DFT results

With HSEsol, we obtain for MgCd5Si6P12 in Pc a formation enthalpy of -0.30 eV/atom. Calculations on Li2Ca6Sc4O11 in R3m with r²SCAN yield a formation enthalpy of -2.99 eV/atom. Calculations on BiCoRh2O5 in Cmcm with r2SCAN+U yield a formation enthalpy of -0.92 eV/atom. With HSE06+D3, we obtain for ThTeS in R3m a formation enthalpy of -1.75 eV/atom. With r2SCAN+rVV10, we obtain for Ba6CoSc2Ta3O18 in R-3m a formation enthalpy of -3.33 eV/atom. With r²SCAN, we obtain for SiO2 in R-3c a formation enthalpy of -2.91 eV/atom. Experiment gives SiO2 (P3221) a formation enthalpy of -910.6 kJ/mol (298.15 K, CODATA key value). With r2SCAN+U, we obtain for ZnMn3Al8O16 in P-4m2 a formation enthalpy of -3.01 eV/atom. With r²SCAN, we obtain for Y3NiRh2 in Cmcm a formation enthalpy of -0.68 eV/atom.